First-principles data

Crystal	Space group	Case	Theory	V/N [A^3/atom]	measured
La8Se3O	Cm	-	DFT (PBEsol)	31.1	-
rhombohedral AlB₃N₃P	R3m	-	HSE06 hybrid DFT	8.5	-
RbKS	Pnma	-	DFT (PBEsol)	31.5	-
Cd2Hg2ZnSe5	R3m	-	HSEsol	27.0	-
Ga5P3AsSb	R3m	-	r²SCAN+rVV10	22.1	-
tetragonal GaPt₂Mg	P4/mmm	-	HSE06 hybrid DFT	14.9	-
LiCu2PSe4	I-42m	-	HSE06 hybrid DFT	21.5	-
tetragonal ZrCd₃	P4/mmm	-	rSCAN	21.1	volume 20.99 Å³/atom (diffraction)
TiTa2W3	P2/m	-	MACE-MPA-0 (machine-learned potential)	16.7	-
Ba2NF	R-3m	-	r2SCAN meta-GGA	22.9	-
CrNbC2	Pmm2	-	HSE06 hybrid DFT	9.7	-
cubic CaHe₂HfF₆	Fm-3m	-	r2SCAN meta-GGA	15.4	-
orthorhombic GaAu₂Ni	Pmmm	-	DFT (PBEsol)	14.9	-
tetragonal Si₅CGe₄	I-4m2	under 3 GPa pressure	DFT (PBEsol)	18.1	-
rhombohedral CoKS₂	R3m	-	PET-OMat-S (machine-learned potential)	18.7	-
orthorhombic Pd₂MgCa₂	Immm	(001) plane strained biaxially by +0.8%	DFT (PBEsol)	22.2	-
BNbO4	F-43m	-	MS0	18.1	BNbO4 (I41/amd): volume 8.81 Å³/atom (diffraction)
CsAgCdSe2	Cmme	-	DFT (PBEsol)	29.8	-
trigonal PbBe₃S₃Se	P3m1	-	B3LYP	19.5	-
trigonal In₃B₃As₄Sb₂	P3m1	-	r2SCAN meta-GGA	22.5	-
tetragonal ordered Sr₀.₂₅Ca₀.₇₅S	P4/mmm	-	r2SCAN meta-GGA	24.4	-
orthorhombic ordered Ge₀.₅Sn₀.₅	Pmma	-	TPSS	29.7	-
GaAl2As3	C2221	-	WC	23.3	-
γ-copper monobromide	-	-	HSE06 hybrid DFT	23.6	volume 23.03 Å³/atom (diffraction)
hexagonal LiKSe	P-6m2	-	WC	25.7	LiKSe (P4/nmm): volume 24.62 Å³/atom (diffraction)
orthorhombic ScAg₂F₅	Immm	under 6 GPa pressure	PET-OMAD-S (machine-learned potential)	13.0	-
rhombohedral zinc silicon diarsenide (ZnSiAs₂)	R3m	under 1.5 GPa pressure	r2SCAN meta-GGA	21.3	-
trigonal MoNbSe₃Te	P3m1	-	optB88-vdW	23.5	-
CsPdH3	P63/mmc	-	DFT (PBEsol)	17.6	-
triclinic W₈MoTa	P-1	-	DFT (PBEsol)	15.8	-
hexagonal titanium(II) oxide (TiO)	P-6m2	-	r²SCAN+rVV10	9.6	TiO (Fm-3m): volume 9.11 Å³/atom (diffraction)
rhombohedral IrAuS₂	R-3m	-	HSE06 hybrid DFT	19.2	-